Simulation summary

Q: What does DFT-PBEsol give for C15 ScAl2 (Fd-3m, No. 227) (+4.5% equibiaxial strain in (001))?
A: The crystallographic density Dx is 2.870 g cm⁻³, the mean nearest-neighbour distance is 2.835 Å, the minimum distance from Sc to its nearest neighbors is 3.104 Å, the distance from scandium to the furthest atom in its first coordination sphere is 3.340 Å and the out-of-plane strain normal to (001) is -1.687 %.
Experimentally, unstrained ScAl2 (Fd-3m) has a density of 3.017 g/cm³ (X-ray density).

Q: What does DFT-PBEsol give for HfIn (Pm-3m, No. 221)?
A: The crystallographic density Dx is 11.48 g cm⁻³, the mean nearest-neighbour distance is 3.020 Å, the unit-cell edge length a is 3.487 Å and the mean distance between the indium site and the 8 closest atoms is 3.020 Å.

Q: What does DFT-r2SCAN give for BaCaZr2O6 (Cmcm)?
A: The crystallographic density Dx is 5.396 g cm⁻³, the mean nearest-neighbour distance is 2.196 Å, the unit-cell edge length a is 8.232 Å, the unit cell dimension b is 8.235 Å, the c lattice constant is 8.277 Å and the mean distance between the calcium site and the 4 closest atoms is 2.446 Å.

Task: estimate the DFT-PBE result for La2Ba2CuO6 (I4/mmm, No. 139).
Answer: crystallographic density Dx 6.142 g cm⁻³, mean nearest-neighbour distance 2.258 Å, unit-cell edge length a 3.796 Å, c lattice constant 26.71 Å and mean distance between the lanthanum site and the 2 closest atoms 2.354 Å

Q: What does PBE+D3(BJ) give for Ti2S2SeTe (P3m1, No. 156)?
A: The crystallographic density Dx is 4.919 g cm⁻³, the mean nearest-neighbour distance is 2.513 Å, the unit-cell edge length a is 3.413 Å, the c lattice constant is 24.52 Å and the mean distance between the titanium site and the 6 closest atoms is 2.550 Å.

Task: estimate the DFT-PBEsol result for RuTiV2O8 (Cm).
Answer: crystallographic density Dx 4.593 g cm⁻³, mean nearest-neighbour distance 1.814 Å, unit-cell edge length a 12.10 Å, unit cell dimension b 3.757 Å, c lattice constant 6.380 Å and lattice angle β of the conventional cell 109.2 deg

Task: estimate the DFT-PBEsol result for Zr6BSnSi (P-62m, No. 189).
Answer: crystallographic density Dx 6.769 g cm⁻³, mean nearest-neighbour distance 2.710 Å, unit-cell edge length a 7.421 Å and c lattice constant 7.252 Å

Q: What does DFT-PBE give for CuZnGaSb2 (Pmmm, No. 47)?
A: The crystallographic density Dx is 6.660 g cm⁻³, the mean nearest-neighbour distance is 2.727 Å, the unit-cell edge length a is 3.080 Å, the unit cell dimension b is 4.034 Å, the c lattice constant is 8.871 Å and the mean distance between the gallium site and the 4 closest atoms is 2.854 Å.

Task: estimate the DFT-PBE result for InSc3N4 (P-6m2, No. 187).
Answer: crystallographic density Dx 4.554 g cm⁻³, mean nearest-neighbour distance 2.159 Å, unit-cell edge length a 3.739 Å, c lattice constant 9.207 Å and mean distance between the scandium site and the 4 closest atoms 2.179 Å

Task: estimate the DFT-PBE result for cubic CoZrF6 (Fm-3m, No. 225) (remark: not the ground state).
Answer: crystallographic density Dx 3.269 g cm⁻³, mean nearest-neighbour distance 2.028 Å, unit-cell edge length a 8.127 Å and mean distance between the cobalt site and the 6 closest atoms 2.037 Å
In experiments on CoZrF6 (Fm-3m), a = 7.989 Å (diffraction).

Task: estimate the DFT-PBE result for K2Na2GeSe4 (Fddd, No. 70).
Answer: crystallographic density Dx 2.987 g cm⁻³, mean nearest-neighbour distance 2.711 Å, unit-cell edge length a 7.386 Å, unit cell dimension b 14.51 Å, c lattice constant 21.27 Å and mean distance between the sodium site and the 2 closest atoms 2.834 Å

Task: estimate the DFT-PBE result for LaNbO4 (P-4m2, No. 115).
Answer: crystallographic density Dx 6.359 g cm⁻³, mean nearest-neighbour distance 2.162 Å, unit-cell edge length a 3.647 Å, c lattice constant 5.809 Å and mean distance between the lanthanum site and the 4 closest atoms 2.292 Å
Experiment gives LaNbO4 (monoclinic, C2/c) a density of 5.906 g/cm³ (powder, X-ray density, XRD unit cell).

Task: estimate the DFT-PBE result for VPd2Pb (Fm-3m, No. 225) (remark: not the ground state).
Answer: crystallographic density Dx 11.13 g cm⁻³, mean nearest-neighbour distance 2.836 Å, unit-cell edge length a 6.550 Å and mean distance between the palladium site and the 8 closest atoms 2.836 Å

Q: What does rVV10 give for B2NP (P-6m2, No. 187)?
A: The crystallographic density Dx is 2.172 g cm⁻³, the mean nearest-neighbour distance is 1.692 Å, the unit-cell edge length a is 2.931 Å, the c lattice constant is 6.845 Å and the mean distance between the boron site and the 3 closest atoms is 1.692 Å.

Task: estimate the DFT-PBEsol result for Ni7Ru (Fm-3m, No. 225).
Answer: crystallographic density Dx 9.822 g cm⁻³, mean nearest-neighbour distance 2.483 Å, unit-cell edge length a 7.022 Å and mean distance between the ruthenium site and the 12 closest atoms 2.483 Å

Q: What does DFT-PBE give for cubic NaTaO3 (uniaxial [001] strain of -1.5%)?
A: The crystallographic density Dx is 6.697 g cm⁻³, the mean nearest-neighbour distance is 2.142 Å, the minimum distance from Na to its nearest neighbors is 2.798 Å, the distance from sodium to the furthest atom in its first coordination sphere is 2.822 Å and the average lateral strain is 0.208 %.
As measured, unstrained NaTaO3 (Pnma) has a density of 7.127 g/cm³ (single crystal).

Task: estimate the DFT-r2SCAN result for PbSi2 (P3m1).
Answer: crystallographic density Dx 5.584 g cm⁻³, mean nearest-neighbour distance 2.476 Å, unit-cell edge length a 4.164 Å, c lattice constant 20.86 Å and mean distance between the lead site and the 4 closest atoms 2.667 Å

Task: estimate the DFT-PBE result for Al2BiSb (P-4m2, No. 115).
Answer: crystallographic density Dx 5.043 g cm⁻³, mean nearest-neighbour distance 2.728 Å, unit-cell edge length a 4.478 Å, c lattice constant 6.316 Å and mean distance between the bismuth site and the 4 closest atoms 2.764 Å

Q: What does DFT-PBEsol give for Al2Ni (P-3m1, No. 164)?
A: The crystallographic density Dx is 4.613 g cm⁻³, the mean nearest-neighbour distance is 2.452 Å, the unit-cell edge length a is 2.781 Å, the c lattice constant is 6.056 Å and the mean distance between the nickel site and the 12 closest atoms is 2.616 Å.

Q: What does DFT (LDA) give for rocksalt AgF?
A: The crystallographic density Dx is 7.665 g cm⁻³, the mean nearest-neighbour distance is 2.395 Å, the unit-cell edge length a is 4.790 Å and the mean distance between the fluorine site and the 6 closest atoms is 2.395 Å.
Experimentally, it has a density of 7.076 g/cm³ (rock salt (B1)) and a = 4.92 Å (rocksalt, 298 K).

Q: What does DFT-PBE give for Cd2SSe (P4/mmm, No. 123)?
A: The crystallographic density Dx is 6.248 g cm⁻³, the mean nearest-neighbour distance is 2.815 Å, the unit-cell edge length a is 3.981 Å, the c lattice constant is 5.631 Å and the mean distance between the cadmium site and the 6 closest atoms is 2.815 Å.

Q: What does rVV10 give for GaInNSb (R3m, No. 160)?
A: The crystallographic density Dx is 6.260 g cm⁻³, the mean nearest-neighbour distance is 2.263 Å, the unit-cell edge length a is 3.254 Å, the c lattice constant is 27.80 Å and the mean first-shell distance at the In site is 2.310 Å.

Q: What does DFT-PBEsol give for Pb2GeTe3 (P3m1, No. 156)?
A: The crystallographic density Dx is 7.799 g cm⁻³, the mean nearest-neighbour distance is 3.071 Å, the unit-cell edge length a is 4.407 Å, the c lattice constant is 22.02 Å and the mean distance between the tellurium site and the 6 closest atoms is 3.141 Å.

Task: estimate the DFT-PBEsol result for Pb2Hg3S5 (I-4m2).
Answer: crystallographic density Dx 6.794 g cm⁻³, mean nearest-neighbour distance 2.633 Å, unit-cell edge length a 4.273 Å, c lattice constant 31.50 Å and mean distance between the sulfur site and the 4 closest atoms 2.659 Å

Q: What does DFT-PBEsol give for 3C-GeC (+2% equibiaxial strain in (001))?
A: The crystallographic density Dx is 5.766 g cm⁻³, the mean nearest-neighbour distance is 1.993 Å, the minimum distance from Ge to its nearest neighbors is 1.993 Å, the distance from germanium to the furthest atom in its first coordination sphere is 1.993 Å and the out-of-plane strain normal to (001) is -1.414 %.

Q: What does DFT-PBEsol give for HfZr3O8 (Cmmm, No. 65)?
A: The crystallographic density Dx is 6.346 g cm⁻³, the mean nearest-neighbour distance is 2.089 Å, the unit-cell edge length a is 6.849 Å, the unit cell dimension b is 6.855 Å, the c lattice constant is 6.467 Å and the mean distance between the zirconium site and the 6 closest atoms is 2.098 Å.

Task: estimate the r2SCAN+rVV10 result for Sn4SSe3 (Pmm2).
Answer: crystallographic density Dx 5.831 g cm⁻³, mean nearest-neighbour distance 2.862 Å, unit-cell edge length a 4.183 Å, unit cell dimension b 11.89 Å, c lattice constant 4.257 Å and mean distance between the tin site and the 6 closest atoms 2.985 Å

Q: What does DFT-PBEsol give for InAgB2C2 (P-3m1, No. 164)?
A: The crystallographic density Dx is 6.783 g cm⁻³, the mean nearest-neighbour distance is 1.996 Å, the unit-cell edge length a is 2.811 Å, the c lattice constant is 9.597 Å and the mean distance between the indium site and the 12 closest atoms is 2.963 Å.

Task: estimate the DFT-PBEsol result for Fe6CuSn4 (R-3m, No. 166).
Answer: crystallographic density Dx 8.826 g cm⁻³, mean nearest-neighbour distance 2.511 Å, unit-cell edge length a 5.298 Å, c lattice constant 20.28 Å and mean distance between the copper site and the 2 closest atoms 2.464 Å

Q: What does DFT-PBEsol give for HfGeSi2O8 (P3m1, No. 156)?
A: The crystallographic density Dx is 2.891 g cm⁻³, the mean nearest-neighbour distance is 1.659 Å, the unit-cell edge length a is 5.569 Å, the c lattice constant is 9.308 Å and the mean distance between the hafnium site and the 4 closest atoms is 1.906 Å.

Q: What does DFT (LDA) give for VPt2Si3 (Pmc21)?
A: The crystallographic density Dx is 10.44 g cm⁻³, the mean nearest-neighbour distance is 2.419 Å, the unit-cell edge length a is 3.451 Å, the unit cell dimension b is 9.006 Å, the c lattice constant is 5.376 Å and the mean distance between the vanadium site and the 10 closest atoms is 2.577 Å.

Q: What does DFT-PBE give for TlVO3 (R3m, No. 160)?
A: The crystallographic density Dx is 7.099 g cm⁻³, the mean nearest-neighbour distance is 1.917 Å, the unit-cell edge length a is 5.785 Å, the c lattice constant is 7.345 Å and the mean distance between the vanadium site and the 6 closest atoms is 2.102 Å.
In the lab, TlVO3 (Pbcm) shows a density of 6.09 g/cm³ (290 K).